Calculated properties

Calculations on ilmenite-type LiNbO3 in R-3, No. 148 with GGA-PBE yield a density of 4.28 g/cm³, an energy above competing phases of 18 meV/atom and a cohesive energy of 6.15 eV/atom. When LiNbO3 (trigonal, R3c) is measured, the density is 4.64 g/cm³ (X-ray density).
Calculations on Ba3Mn2MoO9 in R3m with r²SCAN+U yield a volume of 14 Å³/atom.
Calculations on orthorhombic NiMnF8 in Imm2, No. 44 with r²SCAN+U yield a formation energy of -1.9 eV/atom.
Calculations on SrMnAs2 in Pnma with r²SCAN yield a magnetic moment of 0.0 μB/atom.
Calculations on α-Gd2S3 with GGA-PBE yield a calculated least direct gap of 0.81 eV.
With HSE, we obtain for tetragonal CsTl3Cl4 in P4/mmm, No. 123 a calculated least direct gap of 3.46 eV.
Calculations on monoclinic Ca3WO6 in P2_1/c, No. 14 with HSE yield a calculated band gap of 4.7 eV. When it is measured, the band gap is 3.6 eV (powder, diffuse reflectance).
With HSE, we obtain for AgLuTe2 in R-3m a calculated band gap of 1.5 eV.
Calculations on Na2CoSiO4 in Pc with r²SCAN+U (remark: the magnetic order is undecided) yield a largest atomic moment of 2.50 μB, a magnetisation of 0.00 T and a lead of parallel spins over the best other order of 0.0 meV per magnetic atom. In the lab, Na2CoSiO4 (phase not stated) shows an ordered moment of 2.7 μB (for Co, 1.2 K).
Calculations on tetragonal LiMgMn2Ni4 in P4/mmm, No. 123 with r²SCAN yield a largest atomic moment of 3.63 μB, a magnetisation of 1.11 T, a size of the spin polarisation at Fermi level of 20 % and a lead of parallel spins over the best other order of 88 meV per magnetic atom.
Calculations on rhombohedral Y4CO2Se2 in R-3m, No. 166 with DD-r²SCANH with spin-orbit coupling yield an excess of the least direct gap over the band gap by DD-r2SCANH of 0.35 eV.
Calculations on trigonal BaLa2Cr2TiO9 in P-3m1, No. 164 (u: 5.8, double counting: following, kelvin: 600) with PBEsol+DMFT at 600 K with U = 5.8 eV yield a magnetic ions' share of the states at the poorer edge of the gap by DMFT, taken as 0 if there is no gap or a wide band sets it of 45 %.
With r²SCAN, we obtain for monoclinic Sr2LuSbO6 in C2/m, No. 12 an electronic permittivity by r2SCAN of 3.76.
With r²SCAN, we obtain for tetragonal KAgZn2F6 in P4/mmm, No. 123 a density of 5.02 g/cm³, an energy above competing phases of 17 meV/atom and a cohesive energy of 3.61 eV/atom.
With r²SCAN, we obtain for CaLaTiMoO6 in Pc a density of 5.71 g/cm³, an energy above competing phases of 32 meV/atom and a cohesive energy of 6.47 eV/atom.
Calculations on orthorhombic MgTiNbSn in Ama2, No. 40 with r²SCAN yield a density of 6.20 g/cm³, a cohesive energy of 4.16 eV/atom and a states at Fermi level of 0.45 per eV per atom.
Calculations on rhombohedral ThC6 in R-3m, No. 166 with r²SCAN yield a magnetic moment of 0.0 μB/atom.
With GGA-PBE, we obtain for tetragonal MnCo in I4_1/amd, No. 141 a density of 8.58 g/cm³, an energy above competing phases of 73 meV/atom, a cohesive energy of 4.47 eV/atom and a states at Fermi level of 1.23 per eV per atom.
Calculations on trigonal Rb2CuMoCl6 in P-3m1, No. 164 with r²SCAN+U yield a largest atomic moment of 2.13 μB, a magnetisation of 0.00 T and a lead of parallel spins over the best other order of -2 meV per magnetic atom.
With r²SCAN, we obtain for orthorhombic NaZrNSe in Pmmn, No. 59 a formation energy of -1.7 eV/atom.
With GGA-PBE, we obtain for hexagonal NpRh3Sn2 in P6/mmm, No. 191 a volume of 20 Å³/atom.
Calculations on Cs2CdI4 in I-42m with r²SCAN yield a density of 4.14 g/cm³, an energy above competing phases of 34 meV/atom and a cohesive energy of 2.40 eV/atom.
Calculations on rhombohedral BiSbAs2 in R3m, No. 160 with r²SCAN yield a shear modulus of 24 GPa and a Young's modulus of 59 GPa.
Calculations on NaAg(NO2)2 in Cm (gap: HSE06, wavelength: 589, thickness: 500) with r²SCAN with independent particles and HSE06's gap yield an electronic permittivity by independent particles of 3.04.